[optB88-vdW] zirconium oxide (ZrO2) (Pca2_1) (remark: doubtful: it includes the strain energy of another functional's geometry): formation energy = -3.80 eV/atom [experiment: ZrO2 (monoclinic, P21/c): formation enthalpy -261.5 kcal/mol, or -3.78 eV/atom (298 K)]
[MACE-MPA-0 (machine-learned potential)] ZrNbCN (R3m): formation energy = -1.09 eV/atom
[PET-OMat-S (machine-learned potential)] TiPtSi2 (Pmn2_1): formation energy = -0.58 eV/atom
[PET-MAD-S 1.6 (machine-learned potential)] PtAl2 (I4/mcm): formation energy = -0.76 eV/atom [experiment: PtAl2 (Fm-3m): formation enthalpy -252 kJ/mol (quoted from the de Boer and Pretorius compilations)]